Computed values

formula	space group	theory	average volume per atom [Å³ per atom]	measured
Co2 O4 Zn1	Fd-3m	DFT-r2SCAN	9.4	-
RbY(TeO3)2	Pnma	revTPSS	18.6	volume = 17.90 Å³/atom (298 K, diffraction)
Cr3B4	Immm	PET-OMat (a learned potential that was trained on PBE), at its own relaxed structure and not DFT's	8.0	volume = 8.20 Å³/atom (diffraction)
Al3 Li1 N4 Sr1	P-1	RPBE	12.0	-
P2 S6 Sn1	R3	BEEF-vdW	25.4	-
Ce1 Cl1 Mo1 O4	Pc	DFT (LDA)	14.4	volume = 15.71 Å³/atom (297 K, diffraction)
Bi2 Nb2 O9 Sr1	Cmc2₁	revTPSS	13.8	volume = 13.53 Å³/atom (diffraction)
3R-ZrCl₂	-	r2SCAN+rVV10	21.4	volume = 21.33 Å³/atom (diffraction)